* Cu3Au-type HfIr$_3$, (111) surface, film thickness 9.1 Å: DFT (PBEsol) γ$_{surf}$ 2.81 J m⁻²
* ZnSnAsSb (R3m), (11-20) surface, 8.5 Å film: DFT (PBEsol) electron affinity (EA) 4.45 eV
* C$_2$SiTi (P6$_3$mc), (11-20) surface, film thickness 6.4 Å: DFT (PBE) mean nearest-neighbour (NN) spacing 1.873 Å, slab thickness between the outermost nuclei 4.956 Å, minimum atomic pair distance r$_{min}$ 1.791 Å
* ordered ZnS$_{0.5}$Se$_{0.5}$ (R3m), (11-20) surface, film thickness 7.8 Å: HSE06@PBE electron affinity (EA) 3.33 eV
* CoPd (R-3m): DFT-LDA near-Fermi-level density of states (DOS, window half-width ≈ 0.2 eV) 1.197 states/eV per atom, average v$_F$ 3.310 10⁵ m/s, spin polarisation in the vicinity of the Fermi level -76.18 %, maximum local spin moment 1.872 μ_B; vs experimental value: CoPd (alloy, Fm-3m): ordered moment = 2 μB (for Co, neutron diffuse scattering)
* ordered Sc$_{0.25}$In$_{0.25}$Al$_{0.5}$N (I-4), Pb dopant on an In site, biaxial ε$_∥$ = -1% on (001), doping level 1/4: mBJ (remark: doubtful: the moment doesn't fit the electron count, so bands are partly filled on this k-mesh) M$_{tot}$ per cell 0.778 μ_B, maximum local spin moment 0.139 μ_B
* NiAs-type IrSn, (10-10) surface, film thickness 10.4 Å: DFT (PBEsol) workfunction 4.49 eV
* ordered Ga$_{0.5}$Al$_{0.5}$P (R3m), neutral Ga-on-Al antisite, 28-atom supercell, elemental reference states: MACE-MPA-0+D3(BJ) (machine-learned potential) formation enthalpy 0.33 eV
* zincblende CSn, (110) surface, 3.6 Å layer with hydrogen surface passivation: HSE06@PBE calculated E$_g$ (direct) 4.149 eV
* NaLi3PbO4 (P-1): DFT (PBEsol) (remark: doubtful) hole effective mass (harmonic mean over directions) 2.177 m_0
* O3-NaCoO2 (R-3m), (11-20) surface, 7.2 Å film: r2SCAN+rVV10 electron affinity (EA) 3.26 eV
* Si2GeSn (Pmm2), neutral Sn interstitial, 32-atom cell, from the pure elements: DFT (PBE) (remark: doubtful: it includes the strain energy of another functional's geometry) formation enthalpy 3.66 eV
* Mo2VReS8 (#25), neutral vacant molybdenum site (site 2 of 2), cell size N_atoms = 24: rev-vdW-DF2 average outward displacement of the defect's nearest neighbors 0.016 Å, maximum change in position of a host atom 0.131 Å
* CN$_2$Ti$_3$ (P-3m1), neutral vacant Ti site (next to 3 C and 3 N), supercell size: 24 atoms: DFT (r2SCAN) average outward displacement of the defect's nearest neighbors 0.076 Å, maximum change in position of a host atom 0.102 Å
* AgBiP$_2$Se$_6$ (R-3), sheet, number of layers: 2: PBE+D3(BJ) electron affinity (EA) 4.06 eV
* AgNaO (F-43m), (110) surface, film thickness 3.9 Å: DFT (PBE) calculated E$_g$ (direct) 1.708 eV